1. ZnCd3SSe2Te [Cm], +1% uniaxial strain along [010]: hybrid DFT (HSE06) (remark: without LO-TO splitting) highest zone-center phonon frequency 263 cm⁻¹
2. Al2B4As3Sb3 [P3m1]: DFT (r2SCAN) (remark: without LO-TO splitting) highest zone-center phonon frequency 650 cm⁻¹
3. Hf2TiTe6 [C2/m]: rVV10 (remark: without LO-TO splitting) highest zone-center phonon frequency 220 cm⁻¹
4. ZrTi3Si2Ge2 [Pm]: DFT (PBEsol) (remark: without LO-TO splitting) highest zone-center phonon frequency 397 cm⁻¹
5. NaCuZnSnSe4 [I-4]: PET-MAD-S 1.6 (machine-learned potential) (remark: without LO-TO splitting) highest zone-center phonon frequency 224 cm⁻¹
6. MnTe [F-43m]: DFT (r2SCAN) (remark: not the ground state; without LO-TO splitting) highest zone-center phonon frequency 178 cm⁻¹ [experiment: MnTe (F-43m): highest zone-centre phonon = 190 cm⁻¹ (film, 17 K, Raman scattering)]
7. InAl3PSb3 [R3m]: DFT (PBEsol) (remark: without LO-TO splitting) highest zone-center phonon frequency 416 cm⁻¹
8. TlSbF6 [R-3]: PET-MAD-S 1.6 (machine-learned potential) (remark: without LO-TO splitting) highest zone-center phonon frequency 627 cm⁻¹
9. BaSrNi2Si2 [P4mm]: hybrid DFT (HSE06) (remark: without LO-TO splitting) highest zone-center phonon frequency 355 cm⁻¹
10. Ba2Cu3AgO4 [C2/m], at 1.5 GPa: DFT (r2SCAN) (remark: without LO-TO splitting) highest zone-center phonon frequency 630 cm⁻¹
11. L12 ZrAl3, at 3 GPa: DFT (LDA) (remark: without LO-TO splitting) highest zone-center phonon frequency 347 cm⁻¹
12. Sr6SnO8 [Fm-3m]: rigid-ion Morse (force field) (remark: without LO-TO splitting) highest zone-center phonon frequency 614 cm⁻¹